First-principles data

tetragonal SnAl7 in P4/mmm / r2SCAN / calculated band gap: 0.00 eV
rhombohedral CoV2RuO6 in R3 / rSCAN (remark: doubtful) / total magnetic moment per atom: 0.50 μB per atom
beta-germanium(IV) nitride / TPSS (remark: doubtful: it includes the strain energy of another functional's geometry) / energy relative to the I-43d phase: -46.89 meV atom⁻¹
monoclinic AlCl3 (aluminium chloride) in C2/m, +2.4% (001) biaxial strain, out-of-plane dimension fixed / PBE+D3(BJ) / avg. NN distance rNN: 2.349 Å / smallest first-neighbour distance of chlorine: 2.349 Å / longest Cl–X distance (X = first-shell neighbor): 2.350 Å
rhombohedral Hf4VC5 in R-3m / r2SCAN / formation energy from the elements: -0.97 eV per atom
monoclinic GeCSi6 in Pm, -3% equibiaxial strain in (001) / PBE (remark: doubtful) / E_strain: 21.92 meV atom⁻¹
monoclinic MgCdCu4Si2Se8 in Pm, +2% equibiaxial strain in (001) / CHGNet 0.3.0 (machine-learned potential) / E_strain: 1.931 meV atom⁻¹ / avg. in-plane stress (+ = tension): 0.671 GPa
monoclinic HfTi2V3N6 in C2/m / PET-OMAD-S (machine-learned potential) (remark: without LO-TO splitting) / highest optical phonon frequency at Γ: 644 cm^-1
pyrophanite (manganese(II) titanate), -3% equibiaxial strain in (0001) / PBEsol / calculated Eg (direct): 1.048 eV
LiPN2 in I-42d, -1% biaxial strain in the (001) plane / PET-MAD-S 1.6 (machine-learned potential) / E_strain: 0.902 meV atom⁻¹ / avg. in-plane stress (+ = tension): -1.576 GPa
tetragonal Hg5S4Te in I-4m2, +3% equibiaxial strain in (100) / PBEsol / E_strain: 12.14 meV atom⁻¹ / avg. in-plane stress (+ = tension): 2.370 GPa
tetragonal CsRbNaScF6 in P4_2/mmc / PBEsol / mean atomic volume: 16.4 A^3/atom
monoclinic HfZrSnGeO8 in Pm / GLLB-SC / average electron effective mass: 0.44 m_0
orthorhombic BaSrTiSnO6 in Pmmm / HSE06 / calculated band gap: 4.21 eV
InGaS2, sheet, -0.5% biaxial strain in its plane / PBEsol / lowest optical phonon frequency at Γ (imaginary shown as negative): 53.80 cm^-1
trigonal Zn2SSe in P3m1, -1.5% equibiaxial strain in (0001) / PBE / out-of-plane strain normal to (0001): 0.859 %
orthorhombic TiTaSi4 in F222 / PBE (remark: doubtful: it includes the strain energy of another functional's geometry) / formation energy from the elements: -0.51 eV per atom
CoNi2Si6 in Immm, -1% uniaxial strain along [010] / r2SCAN / mean atomic volume: 12.7 A^3/atom
monoclinic Pb4SnTe5 in C2/m, +0.5% equibiaxial strain in (100) / PBEsol / average electron effective mass: 0.12 m_0
monoclinic Ge5Si11 in Pm, +0.5% equibiaxial strain in (001) / GFN1-xTB (tight binding) / mean atomic volume: 22.8 A^3/atom
cubic Rb2WI6 in Fm-3m / PET-OMat-S (machine-learned potential) / formation energy from the elements: -0.83 eV per atom
hexagonal Co6TiSiGe5 in P6mm, -0.75% axial strain in the [0001] direction / PBEsol / D(E) averaged from about 0.4 eV below to about 0.4 eV above EF: 0.743 states/eV per atom / spin polarization near the Fermi level: -0.22 % / highest spin magnetic moment among all atomic sites: 0.062 Bohr magnetons / E_strain: 0.862 meV atom⁻¹ / σ (uniaxial, tension positive): -2.761 GPa
monoclinic Ni2GeSi in P2_1 / LDA / D(E) averaged from about 0.2 eV below to about 0.2 eV above EF: 0.342 states/eV per atom
MnP-type nickel monosilicide / LDA / mean atomic volume: 11.5 A^3/atom; vs lab value: volume 12.09 Å³/atom (diffraction)
orthorhombic Ga3P2N in Cmc2_1, +0.8% axial strain in the [001] direction / PBEsol / directionally averaged hole effective mass (harmonic mean): 0.493 m_0 / E_strain: 0.707 meV atom⁻¹ / σ (uniaxial, tension positive): 1.745 GPa
CsSrBr3 in P1 / PBE / mean atomic volume: 43.8 A^3/atom
PdAuAg2 in Pmm2 / PBE (remark: doubtful: the k-mesh, or the interpolation on it, may be too coarse) / D(E) averaged from about 0.2 eV below to about 0.2 eV above EF: 0.312 states/eV per atom / average Fermi velocity: 9.089 10⁵ m/s
TiO2 in P3121, on the lattice of SnO2 / PBE (remark: doubtful) / directionally averaged hole effective mass (harmonic mean): 2.180 m_0; vs lab value: unstrained TiO2 (anatase, I41/amd): hole mass 0.8 m_e (298 K)
YMnAl in P4/nmm / PBEsol / transverse wave speed cT in a polycrystalline solid: 2.596 km s⁻¹ / Debye temperature (elastic): 320.4 K
trigonal Ga2AlN3 in P3m1, P3m1-type order, 33% pairs of dissimilar atoms / PET-OMat-S (machine-learned potential) / energy per atom referenced to the P3m1-ordered phase with 17% unlike pairs: 0.643 meV atom⁻¹
4H-Ge in P63/mmc, +2.25% biaxial strain in the (10-10) plane / PBEsol / lowest optical phonon frequency at Γ (imaginary shown as negative): 47.29 cm^-1
orthorhombic LiC in Immm / PBE / calculated Eg (direct): 3.558 eV